Simulation summary

CdSnZn$_2$Te$_4$ (I$\bar{4}$) was studied in PBEsol+D3(BJ), where its cell volume per atom equals 33.2 A^3/atom.
Si$_3$C (C2/m) was studied in GFN1-xTB (tight binding), where its cell volume per atom equals 16.3 A^3/atom.
Mg$_2$SnZnO$_4$ (Pmm2) was studied in vdW-DF-cx, where its cell volume per atom equals 12.1 A^3/atom.
Ag$_2$Cu$_2$TiSe$_4$ (I$\bar{4}$2m) was studied in HSE06, where its cell volume per atom equals 22.9 A^3/atom.
Experimentally, BaTiO3 (Pm-3m) has a volume of 13.14 Å³/atom (298 K, diffraction). cubic barium titanate was studied in HSE06, where its cell volume per atom equals 12.6 A^3/atom.
Ta$_2$GaC (R3m) was studied in PET-OMAD-S (machine-learned potential), where its cell volume per atom equals 14.0 A^3/atom.
Within r2SCAN, Sr$_2$TiPbO$_6$ (C2/m) is found to have a cell volume per atom of 13.3 A^3/atom.
Within PBEsol, ordered PbSi$_{0.5}$Ge$_{0.5}$C (P3m1) is found to have a cell volume per atom of 18.6 A^3/atom.